Simulation summary

According to PBEsol, monoclinic ordered Hf0.5Zr0.25Ti0.25O2 (Pm) (-3.6% [001] uniaxial strain) has a strain energy of 5.537 meV/atom and a stress along the uniaxial loading direction (positive for tension) of -3.842 GPa.
At the PBEsol level, monoclinic Hf3SiO8 (P2/m) (under 3 GPa) shows an atomic volume of 11 A^3/atom.
According to PET-OMat-S (machine-learned potential), rhombohedral ordered SnS0.5Se0.5 (R-3m) has a formation energy per atom of -0.4 eV per atom.
According to rigid-ion Morse (force field), orthorhombic Si2GeO6 (C222) ((001) plane strained biaxially by -2.4%) has an atomic volume of 15 A^3/atom.
According to HSE06, tetragonal ordered PbHf0.5Ti0.5O3 (I4/m) ((001) plane strained biaxially by -1.6%) has a theoretical lowest direct bandgap of 3.469 eV.
At the PET-OMAD-S (machine-learned potential) level, trigonal ZrTi2N3 (P-3m1) (-1.5% [0001] uniaxial strain) shows a strain energy of 1.897 meV/atom and a stress along the uniaxial loading direction (positive for tension) of -3.873 GPa.
At the PBE level, orthorhombic HfZrCN (Pmn21) shows an atomic volume of 12 A^3/atom.
According to PET-OMAD-S (machine-learned potential), YScGaN3 (P3m1) (remark: without LO-TO splitting) has a highest phonon wavenumber at q = 0 (without LO–TO splitting) of 627 cm^-1.
According to Stillinger-Weber (force field), Zn4HgS5 (I-4m2) has an atomic volume of 21 A^3/atom.
According to PBEsol, a 2D sheet of Hf3SeS5 has a conduction band minimum below the vacuum level of 5.2 eV.
According to MACE-MPA-0 (machine-learned potential), GeZr2O6 (C222) (remark: without LO-TO splitting) has a highest phonon wavenumber at q = 0 (without LO–TO splitting) of 865 cm^-1.
At the rev-vdW-DF2 level, rhombohedral Ge2Bi2Te5 (R3m) shows an atomic volume of 32 A^3/atom.
At the EAM (force field) level, tetragonal W3Ni2 (I4/mmm) (remark: doubtful: it relaxed to a cell whose proportions differ from the given one's by over 8%) shows a bulk elastic modulus of 210 GPa.
According to PET-OMat-S (machine-learned potential), Ti2Ag (I4/mmm) has an atomic volume of 17 A^3/atom.
At the PET-OMAD-S (machine-learned potential) level, monoclinic Zr6C5 (C2/m) shows an atomic volume of 14 A^3/atom.
At the PBEsol level, tetragonal ordered Ga0.8Al0.2P (I-4) (remark: doubtful: it includes the strain energy of another functional's geometry) shows a formation energy per atom of -0.4 eV per atom.
At the LDA level, orthorhombic tungstyl chloride (WO2Cl2) (Pmc21) (-3% [100] uniaxial strain, lateral dimensions fixed) shows a theoretical bandgap energy of 1.6 eV. In the lab, unstrained WO2Cl2 (Cc) shows a band gap of 2.8 eV (UV-vis diffuse reflectance).
According to PET-OMat-S (machine-learned potential), MgSb2TiS6 (R3) has a lowest ω_opt(Γ) (< 0 if imaginary) of 60.25 cm^-1.
According to PBE+U, cubic Mn5Ni3O12 (Im-3) has a net spin moment of 0.1 μB/atom.
According to PET-OMat-S (machine-learned potential), rhombohedral Bi2FeAlO6 (R3) has a polycrystalline shear modulus in the Voigt-Reuss-Hill approximation of 55.56 GPa, a VRH Young's modulus of 143.7 GPa, a stiffness matrix element C11 of 243.6 GPa, a stiffness matrix element C12 of 115.7 GPa, a stiffness matrix element C13 of 47.15 GPa and a stiffness matrix element C33 of 173.5 GPa.
At the MACE-MPA-0 (machine-learned potential) level, ZrMoN2 (R-3m) shows an atomic volume of 11 A^3/atom.
At the PBEsol+SOC level, a 2D sheet of ZrSeTe (remark: doubtful) shows a work function φ of 4.9 eV.
According to CHGNet 0.3.0 (machine-learned potential), monoclinic YNbPtZn (Pm) (+1% equibiaxial strain in (001), other strain components zero) (remark: doubtful: it relaxed to a cell whose proportions differ from the given one's by over 8%) has a strain energy of 3.669 meV/atom and an average in-plane stress (tensile positive) of 2.737 GPa.
According to LDA, ZnS (P63/mmc) has a formation energy per atom of -0.7 eV per atom. As measured, ZnS (phase not stated) has a formation enthalpy of -202.9 kJ/mol (298 K).